{"formula": "Au2CrPd9", "sg": "P4/mmm, #123", "xc": "r²SCAN", "remark": "not the ground state", "density of electronic states g(E) within roughly 0.4 eV on either side of the Fermi level [states/eV per atom]": 1.142, "degree of spin polarisation around E_F [%]": 19.04, "largest local magnetic moment (spin contribution) [μ_B]": 3.296}
{"formula": "BiNa2Te4Y", "sg": "P2/m, #10", "case": "Bi-site Sn, 1-in-4 replacement", "xc": "PBEsol", "calculated maximum bandgap in the neighbourhood of the Fermi energy [eV]": 1.037, "calculated electronic gap between occupied and empty levels [eV]": 0.000}
{"formula": "(010) Mg2Rh surface", "sg": "Cmcm, #63", "case": "13.6 Å thick film", "xc": "vdW-DF3-opt1", "work function Φ [eV]": 3.8}
{"formula": "InGa3Al4SbAs7", "sg": "P1", "xc": "HSE06", "ρ [g/cc]": 4.612, "mean distance to the closest neighbouring atom [Å]": 2.478, "lattice parameter a [Å]": 8.184, "unit-cell parameter b [Å]": 8.185, "c [Å]": 8.186, "mean nearest-neighbour (NN) distance of arsenic for a coordination number of 4 [Å]": 2.495}
{"formula": "H6KRuY", "sg": "F-43m, #216", "case": "K-site Rb, 1-in-8 replacement", "xc": "MS-B86bl", "remark": "doubtful: it includes the strain energy of another functional's geometry", "ΔE_sub [eV]": 0.9}
{"formula": "ordered Sn0.25Si0.25Ge0.5", "sg": "P-4m2, #115", "case": "Ge-site C (next to 4 Si), 1-in-16 replacement", "xc": "r²SCAN+SOC", "ΔE_sub [eV]": 2.1}
{"formula": "CeFS", "sg": "P4/nmm, #129", "xc": "r²SCAN", "cell volume per atom [Å³/atom]": 18, "lab value": "volume = 18.58 Å³/atom (diffraction)"}
{"formula": "theta-Al2Cu", "case": "Al-site Sb, dopant: Sb, 25%", "xc": "r²SCAN", "lattice parameter a [Å]": 6.150, "c [Å]": 5.076, "doped-site bond distance d_avg, averaged over the 15 nearest neighbours [Å]": 3.023, "relative variation of the volume per atom [%]": 11.13}